Q: What does HSE06 give for Zr3CuZn2 [P4/mmm, No. 123] (remark: without LO-TO splitting)?
A: The highest Γ-point phonon frequency is 187 cm-1.

Task: estimate the PBEsol result for Cd3ZnS3Te [Pm] (+1% biaxial strain in the (010) plane, other dimensions held) (remark: without LO-TO splitting).
Answer: highest Γ-point phonon frequency 292 cm-1

Q: What does PBEsol give for In2AlP2Sb [P-3m1, No. 164] (remark: without LO-TO splitting)?
A: The highest Γ-point phonon frequency is 275 cm-1.

Q: What does r2SCAN give for BaCuSn3 [I4mm, No. 107] (remark: without LO-TO splitting)?
A: The highest Γ-point phonon frequency is 166 cm-1.

Q: What does PBEsol give for NiCuAl [Cmcm, No. 63] (biaxial ε∥ = -1.2%, (010) plane) (remark: without LO-TO splitting)?
A: The highest Γ-point phonon frequency is 361 cm-1.

Q: What does PET-OMAD-S (machine-learned potential) give for AgAlGe [F-43m, No. 216] (remark: without LO-TO splitting)?
A: The highest Γ-point phonon frequency is 228 cm-1.

Task: estimate the AM05 result for NaAlS2 [R-3m, No. 166] (remark: without LO-TO splitting).
Answer: highest Γ-point phonon frequency 436 cm-1

Task: estimate the PBEsol result for Zn2ZrO4 [Imma, No. 74] (remark: without LO-TO splitting).
Answer: highest Γ-point phonon frequency 655 cm-1

Task: estimate the PET-OMAD-S (machine-learned potential) result for Li2Al [C2/m, No. 12] (remark: without LO-TO splitting).
Answer: highest Γ-point phonon frequency 469 cm-1

Task: estimate the PET-OMat-S (machine-learned potential) result for SrPtCuZn [R3m, No. 160] ([1-100] axis strained uniaxially by +1.6%) (remark: without LO-TO splitting).
Answer: highest Γ-point phonon frequency 211 cm-1

Task: estimate the r2SCAN result for Cd3ZnSe3Te [Cm, No. 8] (+1.5% strain along the [100] axis, no transverse cell relaxation) (remark: without LO-TO splitting).
Answer: highest Γ-point phonon frequency 186 cm-1

Q: What does HSE06+D3 give for NaH2N [P-421m, No. 113] (biaxial ε∥ = -1.5%, (001) plane) (remark: without LO-TO splitting)?
A: The highest Γ-point phonon frequency is 3443 cm-1.
As measured, unstrained NaH2N (Fddd) has a highest zone-centre phonon of 3258 cm⁻¹ (powder, 295 K, Raman spectroscopy).

Q: What does PBEsol give for CsRb4Cl5 [Immm, No. 71] (remark: without LO-TO splitting)?
A: The highest Γ-point phonon frequency is 150 cm-1.

Task: estimate the HSE06 result for Cd3Zn3S2Se4 [P3m1, No. 156] ([1-100] axis strained uniaxially by +1.6%) (remark: without LO-TO splitting).
Answer: highest Γ-point phonon frequency 318 cm-1

Task: estimate the HSEsol result for half-Heusler DyPdBi (remark: not the ground state; without LO-TO splitting).
Answer: highest Γ-point phonon frequency 139 cm-1

Q: What does WC give for MoNi2 [P6/mmm, No. 191] (remark: without LO-TO splitting)?
A: The highest Γ-point phonon frequency is 335 cm-1.

Task: estimate the r2SCAN result for V2GaC MAX phase ([11-20] axis strained uniaxially by +3.6%) (remark: without LO-TO splitting).
Answer: highest Γ-point phonon frequency 705 cm-1

Q: What does PBEsol give for WRuCu2 [Amm2] (remark: without LO-TO splitting)?
A: The highest Γ-point phonon frequency is 266 cm-1.

Q: What does PET-OMAD-S (machine-learned potential) give for L12 Pd3Sn [Pm-3m, No. 221] (remark: without LO-TO splitting)?
A: The highest Γ-point phonon frequency is 203 cm-1.

Q: What does PBEsol give for Fe5Ga [Cmmm, No. 65] (biaxial ε∥ = +1.6%, (001) plane) (remark: without LO-TO splitting)?
A: The highest Γ-point phonon frequency is 316 cm-1.

Q: What does HSE06 give for Ta2W3 [R-3m, No. 166] (remark: without LO-TO splitting)?
A: The highest Γ-point phonon frequency is 206 cm-1.

Q: What does PBEsol give for Sr2Li2HfSe5 [C2/m, No. 12] (biaxial ε∥ = -0.5%, (001) plane) (remark: without LO-TO splitting)?
A: The highest Γ-point phonon frequency is 422 cm-1.

Task: estimate the HSE06 result for Ba2MgTe2F2 [P-4m2, No. 115] (remark: without LO-TO splitting).
Answer: highest Γ-point phonon frequency 308 cm-1

Task: estimate the MACE-MPA-0 (machine-learned potential) result for Zr2TiAuN [P4/mmm, No. 123] (remark: without LO-TO splitting).
Answer: highest Γ-point phonon frequency 387 cm-1

Q: What does MACE-MPA-0 (machine-learned potential) give for Sr6S5Se [C2/m] (+0.75% biaxial strain in the (001) plane) (remark: without LO-TO splitting)?
A: The highest Γ-point phonon frequency is 216 cm-1.

Q: What does PBEsol give for BaZnO2 [P3121, No. 152] ([0001] axis strained uniaxially by -2.4%) (remark: without LO-TO splitting)?
A: The highest Γ-point phonon frequency is 618 cm-1.

Task: estimate the HSE06 result for Cd2Hg2ZnS5 [R3m, No. 160] (biaxial ε∥ = -1.5%, (0001) plane) (remark: without LO-TO splitting).
Answer: highest Γ-point phonon frequency 328 cm-1

Task: estimate the PBEsol result for C16 Zr2Ni (remark: without LO-TO splitting).
Answer: highest Γ-point phonon frequency 226 cm-1

Task: estimate the HSE06 result for BaPtZn [P63/mmc, No. 194] (remark: without LO-TO splitting).
Answer: highest Γ-point phonon frequency 164 cm-1

Task: estimate the PET-MAD-S 1.6 (machine-learned potential) result for CaHfP [P4/nmm] (remark: without LO-TO splitting).
Answer: highest Γ-point phonon frequency 275 cm-1

Task: estimate the SevenNet-l3i5 (machine-learned potential) result for SrB2HfO6 [R-3c, No. 167] (remark: without LO-TO splitting).
Answer: highest Γ-point phonon frequency 1204 cm-1

Q: What does MACE-MPA-0+D3(BJ) (machine-learned potential) give for ScSeF [C2/m] (+0.75% biaxial strain in the (001) plane) (remark: without LO-TO splitting)?
A: The highest Γ-point phonon frequency is 351 cm-1.